DFT results

Formula & Symmetry & System & lab value & Functional & Remark & Result \\
\hline
tetragonal NbSTa & P4/nmm & - & - & r²SCAN & - & formation energy per atom -0.77 eV/atom \\
rhombohedral Ca$_2$Ni$_4$Zn$_{13}$ & R3m & - & - & r²SCAN & - & calculated E$_g$ 0.00 eV \\
NaBe2(BO3)F2 & C2 & - & - & HSE & - & calculated E$_g$ 7.32 eV \\
Pd2InBi2 & P4/mmm & - & - & r²SCAN & - & elastic shear modulus 18 GPa; Young's modulus E 48 GPa \\
rhombohedral F$_6$NaSb & R-3 & compare: elements & F6NaSb (Fm-3m): volume = 17.13 Å³/atom (diffraction), formation enthalpy = -2060 kJ/mol (298 K) & DFT-LDA & - & volume in the local-density approximation 13.58 Å³/atom; energy of formation ΔE$_f$ (DFT-LDA) -2.673 eV/atom \\
La2CuAuGa4 & Amm2 & - & - & r²SCAN & - & average volume per atom 21.2 Å³/atom \\
TlSe-type InKS$_2$ & - & - & - & GGA-PBE & - & formation energy per atom -0.93 eV/atom \\
orthorhombic Al$_2$O$_4$V & Imma & - & - & r²SCAN & - & average volume per atom 9.6 Å³/atom \\
hexagonal B$_2$CeOs$_3$ & P6/mmm & - & - & GGA-PBEsol & - & log10(T$_K$ in K) 4.0; probability of the Ce 4f⁰ configuration (Kondo model) 45 %; average 4f hybridisation strength Δ in the 3 eV window just below E$_F$ 237 meV \\
orthorhombic F$_3$V & Pnma & - & F3V (R-3c): formation enthalpy = -3.3606 eV/atom (298.15 K) & r²SCAN+U & - & formation energy per atom -3.19 eV/atom \\
tetragonal Cl$_4$CsRe & I4/mcm & - & - & r²SCAN+rVV10 & - & maximum on-site magnetic moment 2.34 μB; volume magnetization μ$_{0M}$ 0.00 T; energy of the lowest non-ferromagnetic order relative to the ferromagnetic state -53 meV per magnetic atom \\
rhombohedral Br$_6$RbTa & R-3 & - & - & r²SCAN+rVV10 & - & elastic shear modulus 8 GPa; Young's modulus E 21 GPa \\
Rb2KBiF6 & Fm-3m & - & - & GGA-PBE & - & theoretical density 3.93 g/cc; formation energy with respect to competing phases 10 meV/atom; cohesive energy E$_c$ 3.81 eV/atom \\
orthorhombic Co$_9$H$_4$Ni$_7$ & Cmmm & - & - & r²SCAN & - & average volume per atom 9.2 Å³/atom \\
tetragonal LiO$_2$Sc & I4$_1$/amd & - & - & G0W0 with the Bethe-Salpeter equation (from r²SCAN) & - & calculated E$_g$^opt (G0W0+BSE) 6.26 eV; lowest direct exciton energy (G0W0+BSE) 6.26 eV; calculated exciton binding energy E$_b$ accounted for in the optical band gap 0.51 eV \\
KPrBi6 & Fm-3m & - & - & r²SCAN & 4f moments left out & net magnetic moment μ 0.00 μB/atom \\
Sr2FeTiO6 & R-3m & - & - & r²SCAN+U & - & average volume per atom 11.8 Å³/atom \\
hexagonal BPrPt$_4$ & P6/mmm & - & - & r²SCAN & - & average volume per atom 16.6 Å³/atom \\
tetragonal GeHgTe$_4$Tl$_2$ & I-42m & - & - & HSE06 with spin-orbit coupling & - & calculated E$_g$ 0.33 eV \\
rhombohedral MgMnO$_6$Pr$_2$ & R-3 & - & - & r²SCAN+U & - & theoretical density 6.60 g/cc; formation energy with respect to competing phases -95 meV/atom \\
orthorhombic RuSi$_3$Th$_2$ & Imm2 & - & - & r²SCAN & - & net magnetic moment μ 0.00 μB/atom \\
SrCeN2 & P4/nmm & - & - & HSE & - & calculated minimum direct band gap 1.22 eV \\
monoclinic C$_3$Ce$_2$Mo$_2$ & C2/m & - & - & GGA-PBE & - & average volume per atom 15.2 Å³/atom \\
rhombohedral As$_2$AuCs$_5$ & R-3m & - & - & HSE06, on r²SCAN+rVV10's cells & - & HSE06 bandgap pressure coefficient dE_g/dP -93.3 meV per GPa \\